Computed values

TiMoSi2C4 [No. 156] / r2SCAN / volume: 11.7 Å³ per atom
La2FeAlSe6 [No. 225] / MACE-MPA-0 (machine-learned potential) / volume: 23.2 Å³ per atom
Rb3ReO4 [No. 44], +2.4% uniaxial deformation along [001] / PBEsol / volume: 22.1 Å³ per atom
Hf3SSe2Te3 [No. 156], biaxially strained by +1.6% in the (0001) plane / rev-vdW-DF2 / volume: 27.5 Å³ per atom
BaAg2C2O6 [No. 147] / r²SCAN+rVV10 / volume: 15.0 Å³ per atom
Na3In3Ga2N6 [No. 174] / r2SCAN / volume: 14.5 Å³ per atom
MnAl6Ga2 [No. 189] / MACE-MPA-0 (machine-learned potential) / volume: 15.4 Å³ per atom
Sc4BSb2 [I4/mmm], -2% biaxial strain in the (100) plane / N12 / volume: 20.1 Å³ per atom
SrCa2MoN4 [No. 31], P = 4 GPa / HSE06 / volume: 14.8 Å³ per atom
In3GaBSb5 [No. 160], -1% uniaxial deformation along [0001] / PET-MAD-S 1.6 (machine-learned potential) / volume: 30.2 Å³ per atom
Y2CuZn4Ga3 [P-4m2] / LDA / volume: 16.6 Å³ per atom
In3AlSbP2As [Ima2], +1% biaxial strain in the (001) plane / r2SCAN / volume: 27.4 Å³ per atom
ordered Zr0.5Ti0.5MoS4 [No. 187] / rev-vdW-DF2 / volume: 19.1 Å³ per atom
ZrNi4Zn2Ge [No. 123] / optB88-vdW / volume: 13.1 Å³ per atom
CsGeTaS5 [No. 2], biaxially strained by +2.4% in the (001) plane / PBEsol / volume: 26.7 Å³ per atom
TaNiGa [Cmcm] / PBEsol / volume: 14.0 Å³ per atom
PtNi5 [No. 189] / EAM (force field) / volume: 11.2 Å³ per atom
ordered AgIn0.5Ga0.5Te2 [No. 121] / r2SCAN / volume: 32.3 Å³ per atom
Pd2PtAl2 [No. 5] / PBEsol / volume: 15.0 Å³ per atom
ordered Cs2Mg0.5Cd0.5Si [No. 12] / r2SCAN / volume: 41.6 Å³ per atom
CrCo [Pnma], at 20 GPa / SOGGA11 / volume: 10.6 Å³ per atom
Cu6InSn [No. 187], biaxially strained by -1.5% in the (0001) plane / PBEsol / volume: 13.5 Å³ per atom
dreyerite (bismuth vanadate), +1.5% uniaxial deformation along [001] / PBEsol / volume: 14.3 Å³ per atom [measured: unstrained BiVO4 (I41/amd): volume = 14.63 Å³/atom (diffraction)]
Co3Pd5 [P4/mmm], +1.5% biaxial strain in the (001) plane / PBEsol / volume: 13.3 Å³ per atom